Compound	Symmetry	System	Method	Remark	Result	lab value
germanium(II) selenide (GeSe)	-	freestanding sheet, both in-plane lattice constants changed by +1.5%	AM05	-	softest optical mode frequency at q = 0 (negative if unstable) 65.25 cm-1	-
HgSnS2	P-6m2	-	rev-vdW-DF2	-	computed bandgap energy 0.00 eV	-
orthorhombic GaB$_{7}$N$_{8}$	Imm2, No. 44	at p = 0.5 GPa	GFN1-xTB (tight binding)	-	conduction-band effective mass 0.88 m₀	-
B1 titanium(IV) carbide	-	at p = 2.5 GPa	MEAM (force field)	-	cell volume per atom 10.7 Å³/atom	TiC (Fm-3m) at ambient pressure: volume 10.13 Å³/atom (diffraction)
rhombohedral Au$_{4}$InGe	R3, No. 146	-	PET-OMAD-S (machine-learned potential)	-	cell volume per atom 17.9 Å³/atom	-
RuAg2Co3	P3m1	-	MACE-MPA-0 (machine-learned potential)	-	bulk modulus B 155 GPa	-
rhombohedral ordered Sn$_{2.5}$Ge$_{0.5}$C$_{2}$	R3m, No. 160	-	rev-vdW-DF2	-	ρ$_{calc}$ 6.452 g/cc; mean nearest-neighbour distance 2.246 angstrom; cell parameter a 3.669 angstrom; c-axis lattice parameter 47.30 angstrom; Sn-site bond distance averaged over the first neighbor shell 2.225 angstrom	-
Ag4SrCS	P-6m2	on the lattice of Na4SrCS	PBE+D3(BJ)	-	computed bandgap energy 0.00 eV	-
tetragonal aluminum orthoniobate (AlNbO$_{4}$)	P$\bar{4}$m2, No. 115	-	PET-MAD-S 1.6 (machine-learned potential)	-	cell volume per atom 9.9 Å³/atom	-
hexagonal MoReS$_{2}$Se$_{2}$	P$\bar{6}$m2, No. 187	(0001)-plane biaxial strain: -1%	PBE+D3(BJ)	-	cell volume per atom 17.8 Å³/atom	-
C40 tungsten silicide	-	-	MACE-MPA-0 (machine-learned potential)	-	ΔE relative to the MoSi$_{2}$-type structure 71.99 meV atom⁻¹	-
monoclinic ScIn$_{3}$Al$_{2}$N$_{6}$	Cm, No. 8	[100], [010] shear strain component = +3.6%	PET-OMAD-S (machine-learned potential)	-	strain energy 3.082 meV atom⁻¹; tangential stress 2.041 GPa	-
orthorhombic MgCuO2	Amm2, orthorhombic	-	GGA-PBE	-	net spin moment 0.00 μ_B/atom	-
monoclinic GaAl$_{5}$P$_{6}$	Cm, No. 8	-0.8% [010] uniaxial strain	GGA-PBEsol	-	cell parameter a 20.13 angstrom; length of lattice vector b 3.837 angstrom; c-axis lattice parameter 6.709 angstrom; ρ$_{calc}$ 2.658 g/cc; mean nearest-neighbour distance 2.361 angstrom; minimum distance from Al to its nearest neighbors 2.361 angstrom	-
cubic Li$_{2}$PdGa	F$\bar{4}$3m, No. 216	-	PET-MAD-S 1.6 (machine-learned potential)	-	softest optical mode frequency at q = 0 (negative if unstable) 151.2 cm-1	-
cobaltous chloride (CoCl$_{2}$)	-	freestanding sheet	revPBE	-	computed bandgap energy 0.31 eV	-
γ-Ge3N4	Fd-3m	+0.75% biaxial strain in the (001) plane	r2SCAN0	-	computed bandgap energy 4.30 eV	-
PbCaNb2O6	P4/mmm	-	GGA-PBEsol	-	cell volume per atom 12.9 Å³/atom	-
trigonal TaNbCN	P3m1, No. 156	+0.5% [1$\bar{1}$00] uniaxial strain	GGA-PBEsol	-	electronic density of states near the Fermi level (within about 0.2 eV) 0.507 states/eV per atom; Fermi velocity averaged over the Fermi surface 3.733 10⁵ m/s	-
elemental silicon (Si)	-	-	GGA-PBE	-	computed bandgap energy 0.62 eV	band gap 1.12 eV (diamond cubic, 300 K, absorptance spectroscopy with Tauc analysis)
Ti2GaAl	Cmmm	-	GGA-PBE	without LO-TO splitting	highest phonon wavenumber at q = 0 (without LO–TO splitting) 333 cm-1	-
monoclinic CdZn$_{3}$STe$_{3}$	Pm, No. 6	-	Stillinger-Weber (force field)	-	G$_{VRH}$ 24.88 GPa; E$_{Hill}$ 65.58 GPa	-
GeSi3O8	P321	P321 order with 50% unlike pairs	SevenNet-0+D3(BJ) (machine-learned potential)	-	energy relative to the P3 ordering 0.105 meV atom⁻¹	-
trigonal ordered Hf$_{0.5}$Ti$_{0.5}$S$_{2}$	P$\bar{3}$m1, No. 164	+1.2% [0001] uniaxial strain	PBE+D3(BJ)	without LO-TO splitting	highest phonon wavenumber at q = 0 (without LO–TO splitting) 358 cm-1	-
HfSSe	P3m1	-0.5% biaxial strain in the (0001) plane	PBE+D3(BJ)	-	strain energy 0.614 meV atom⁻¹; mean in-plane normal stress in the tension-positive convention -0.792 GPa	-
tetragonal tantalum dioxide fluoride (TaO$_{2}$F)	P4/mmm, No. 123	-2.4% [001] uniaxial strain	GGA-PBE	-	softest optical mode frequency at q = 0 (negative if unstable) -130.1 cm-1	-
B1 cadmium(II) telluride	-	-	MACE-MPA-0 (machine-learned potential)	-	cell volume per atom 29.0 Å³/atom	CdTe (F-43m): volume 34.01 Å³/atom (diffraction)
hexagonal InSn	P6$_{3}$/mmc, No. 194	-	PET-OMat-S (machine-learned potential)	doubtful: it relaxed to a cell whose proportions differ from the given one's by over 8%	cell volume per atom 29.7 Å³/atom	-
orthorhombic magnesium germanium nitride	-	(001)-plane biaxial strain: -3%	HSE06@PBE	-	computed lowest direct bandgap 4.525 eV	MgGeN2 (Pna21): band gap 4.28 eV (film, optical transmittance)
trigonal elemental selenium	-	(0001)-plane biaxial strain: +0.5%	PBE+D3(BJ)	-	cell volume per atom 24.6 Å³/atom	unstrained Se (P3121): volume 26.10 Å³/atom (diffraction)
orthorhombic Ba$_{2}$Sn	Pnma, No. 62	+1.5% [001] uniaxial strain	GGA-PBE	-	strain energy 0.920 meV atom⁻¹; uniaxial stress (tension positive) 0.459 GPa	-
rhombohedral CdInAlO$_{4}$	R3m, No. 160	-	GGA-PBEsol	-	bulk modulus B 161 GPa	-